Simulation summary

Sc2FeRu3 (R-3m, no. 166) by r²SCAN → shear modulus 53.6 GPa, Young's modulus 146 GPa, Poisson ratio 0.36, density 7.87 g/cm³, hydrostatic bulk modulus 178 GPa, universal anisotropy index 0.58
TiPt6Ga (P4/mmm, no. 123) by r²SCAN → shear modulus 90.7 GPa, Young's modulus 242 GPa, Poisson ratio 0.34, density 17.8 g/cm³, hydrostatic bulk modulus 246 GPa, universal anisotropy index 0.17
CuV(PO4)2 (P21/m) by r²SCAN → shear modulus 43.9 GPa, Young's modulus 102 GPa, Poisson ratio 0.16, density 3.75 g/cm³, hydrostatic bulk modulus 47.9 GPa, universal anisotropy index 1.9
Ag2CuGeS4 (I-4) by r²SCAN → shear modulus 17.7 GPa, Young's modulus 49.0 GPa, Poisson ratio 0.38, density 4.81 g/cm³, hydrostatic bulk modulus 69.6 GPa, universal anisotropy index 1.3
C10H7Br2NO2 (P-1, no. 2) by r2SCAN+rVV10 → shear modulus 5.9 GPa, Young's modulus 15.4 GPa, Poisson ratio 0.30, density 2.19 g/cm³, hydrostatic bulk modulus 11.8 GPa, universal anisotropy index 5.8
Er5Pt2Bi (I4/mcm, no. 140) by r²SCAN → shear modulus 24.6 GPa, Young's modulus 66.1 GPa, Poisson ratio 0.35, density 11.8 g/cm³, hydrostatic bulk modulus 71.2 GPa, universal anisotropy index 1.8
Ca3PtAu2 (Cmmm, no. 65) by r²SCAN → shear modulus 26.1 GPa, Young's modulus 68.6 GPa, Poisson ratio 0.31, density 8.70 g/cm³, hydrostatic bulk modulus 61.1 GPa, universal anisotropy index 0.09
Sr2Ni3AgSb4 (P-4m2) by r²SCAN → shear modulus 30.9 GPa, Young's modulus 82.0 GPa, Poisson ratio 0.32, density 7.20 g/cm³, hydrostatic bulk modulus 77.7 GPa, universal anisotropy index 0.01
Mg4AgAu3 (R-3m, no. 166) by r²SCAN → shear modulus 32.5 GPa, Young's modulus 86.5 GPa, Poisson ratio 0.33, density 9.38 g/cm³, hydrostatic bulk modulus 85.8 GPa, universal anisotropy index 2.5
Sc5Cu4Al (P4/mmm, no. 123) by r²SCAN → shear modulus 44.7 GPa, Young's modulus 115 GPa, Poisson ratio 0.29, density 4.81 g/cm³, hydrostatic bulk modulus 92.5 GPa, universal anisotropy index 0.70
Mg6AgGa5 (Cmmm) by r²SCAN → shear modulus 25.3 GPa, Young's modulus 66.2 GPa, Poisson ratio 0.31, density 4.54 g/cm³, hydrostatic bulk modulus 57.0 GPa, universal anisotropy index 0.28
LaNiAsN (P4/nmm) by r²SCAN → shear modulus 70.6 GPa, Young's modulus 181 GPa, Poisson ratio 0.28, density 7.46 g/cm³, hydrostatic bulk modulus 137 GPa, universal anisotropy index 0.18
Nb2MoO6 (P2/c, no. 13) by r2SCAN+U → shear modulus 89.6 GPa, Young's modulus 232 GPa, Poisson ratio 0.29, density 5.84 g/cm³, hydrostatic bulk modulus 178 GPa, universal anisotropy index 0.57
Pt2SbTe (R3m, no. 160) by r2SCAN+rVV10 → shear modulus 21.3 GPa, Young's modulus 58.1 GPa, Poisson ratio 0.37, density 11.8 g/cm³, hydrostatic bulk modulus 70.7 GPa, universal anisotropy index 0.50
Ba6Y2Ti4O17 (P6_3/mmc, no. 194) by r²SCAN → shear modulus 56.2 GPa, Young's modulus 144 GPa, Poisson ratio 0.29, density 5.37 g/cm³, hydrostatic bulk modulus 111 GPa, universal anisotropy index 0.21
Yb2Ni12As7 (P-6, no. 174) by r²SCAN → shear modulus 46.2 GPa, Young's modulus 126 GPa, Poisson ratio 0.36, density 9.23 g/cm³, hydrostatic bulk modulus 151 GPa, universal anisotropy index 0.18; vs expt.: bulk modulus 111.3 GPa (powder, synchrotron XRD in a diamond anvil cell)
Ca2RhIn8 (P4/mmm) by r²SCAN → shear modulus 32.1 GPa, Young's modulus 80.6 GPa, Poisson ratio 0.25, density 6.90 g/cm³, hydrostatic bulk modulus 54.6 GPa, universal anisotropy index 0.06
Rb2SeO4 (Pnma, no. 62) by r²SCAN → shear modulus 13.4 GPa, Young's modulus 34.5 GPa, Poisson ratio 0.29, density 3.93 g/cm³, hydrostatic bulk modulus 27.1 GPa, universal anisotropy index 0.21; vs expt.: density 3.9 g/cm³ (orthorhombic, 273 K)
YSc2MgAu4 (R-3m) by r²SCAN → shear modulus 36.7 GPa, Young's modulus 97.6 GPa, Poisson ratio 0.33, density 10.3 g/cm³, hydrostatic bulk modulus 93.5 GPa, universal anisotropy index 0.48
MgGaAlTeSe3 (P1, no. 1) by r2SCAN+rVV10 → shear modulus 20.1 GPa, Young's modulus 51.4 GPa, Poisson ratio 0.28, density 4.30 g/cm³, hydrostatic bulk modulus 37.8 GPa, universal anisotropy index 1.4
Cs3Re3S4I4 (Fm-3m) by r2SCAN+rVV10 → shear modulus 8.0 GPa, Young's modulus 19.7 GPa, Poisson ratio 0.24, density 5.37 g/cm³, hydrostatic bulk modulus 12.5 GPa, universal anisotropy index 0.01
D023 MgAg3 by r²SCAN → shear modulus 32.9 GPa, Young's modulus 87.7 GPa, Poisson ratio 0.33, density 8.29 g/cm³, hydrostatic bulk modulus 88.5 GPa, universal anisotropy index 1.8
C2H4CdIN5 (P21/c) by r2SCAN+rVV10 → shear modulus 7.4 GPa, Young's modulus 19.6 GPa, Poisson ratio 0.33, density 3.21 g/cm³, hydrostatic bulk modulus 18.8 GPa, universal anisotropy index 3.2
Nb4CrSi3 (I4/mcm, no. 140) by r²SCAN → shear modulus 113 GPa, Young's modulus 283 GPa, Poisson ratio 0.25, density 6.89 g/cm³, hydrostatic bulk modulus 188 GPa, universal anisotropy index 0.20